DFT results

* TiMoN2 [P63/mmc]: PBE calculated band gap 0.00 eV
* ordered GeTe$_{0.25}$Se$_{0.75}$, 2D sheet: WC calculated band gap 0.99 eV
* ordered AlP$_{0.5}$As$_{0.5}$ [P3m1], (11$\bar{2}$0)-oriented surface, d$_{slab}$ = 11.9 Å: PBE ionization energy 5.48 eV
* CoAsS [P213]: PBEsol formation energy -0.57 eV/atom
* inverse perovskite Ba$_3$PbO [Pm$\bar{3}$m]: PBE formation energy -1.38 eV/atom
* alpha-PtO2 [P-3m1], sheet, 4 layers: PBE+D3(BJ) ionization energy 6.90 eV
* SnGeO4 [Cmmm], (100) surface, 16.3 Å film: PBE mean distance to the nearest neighbour 1.935 Å, distance between the film's outermost nuclei 15.88 Å, shortest distance between two atoms 1.818 Å
* ScCu$_2$PS$_2$ [I4/mmm], (100)-oriented surface, d$_{slab}$ = 7.3 Å: PBE (remark: doubtful: it includes the strain energy of another functional's geometry) surface energy 0.64 J/m2
* PbGe7 [P3m1], neutral Ge vacancy (site 4 of 7), 32-atom cell, Ge-rich: PBE formation energy 0.03 eV
* L10 IrV [P4/mmm], (110) surface, 7.7 Å film: r2SCAN work function 4.88 eV
* 1T-SnS$_2$: LDA (remark: doubtful: it includes the strain energy of another functional's geometry) formation energy -0.49 eV/atom; vs expt.: formation enthalpy -167 kJ/mol, or -0.577 eV/atom (298 K)
* MnNiF4 [Cmmm]: PBEsol lattice constant a 6.676 Å, lattice constant b 6.725 Å, lattice constant c 3.145 Å
* Ga$_4$AlPAs$_4$ [Imm2]: PET-OMat-S (machine-learned potential) volume 23.1 Å³/atom
* InMo7 [Im-3m]: PBE formation energy 0.24 eV/atom
* GaAlO$_3$ [R$\bar{3}$], Sn atom occupying a Ga lattice site, 1 out of 8: MACE-MPA-0 (machine-learned potential) substitution energy 1.68 eV
* Cd$_9$Zn$_2$HgS$_{12}$ [Cm]: PBEsol formation energy -0.61 eV/atom
* LiPbN [P4$_2$/mmc]: PBE elastic constant C33 106.4 GPa, elastic constant C44 2.28 GPa, Poisson's ratio (Hill average) 0.413
* Hf$_2$Zr$_2$WC$_5$ [R$\bar{3}$m]: PET-OMAD-S (machine-learned potential) elastic constant C44 197.4 GPa
* Cd4HgS5 [R3m]: r2SCAN mean electron effective mass 0.12 m_e
* Se [C2]: r²SCAN+D3(BJ) volume 27.1 Å³/atom; vs expt.: Se (P21/c): volume 28.47 Å³/atom (173 K, diffraction)
* Hf$_3$TiC$_2$N$_2$ [R3m]: r2SCAN density of states within about 0.4 eV of the Fermi level 0.248 states/eV per atom
* Zr2TiSnO8 [I-4m2]: revPBE (remark: doubtful: it includes the strain energy of another functional's geometry) formation energy -2.57 eV/atom
* InGa$_2$ScN$_4$ [P3m1], (11$\bar{2}$0)-oriented surface, d$_{slab}$ = 8.4 Å: PBEsol mean distance to the nearest neighbour 1.962 Å, distance between the film's outermost nuclei 7.114 Å, shortest distance between two atoms 1.839 Å
* In2GaAs2Sb [Imm2], (100) surface, 4.3 Å film: r2SCAN electron affinity 3.57 eV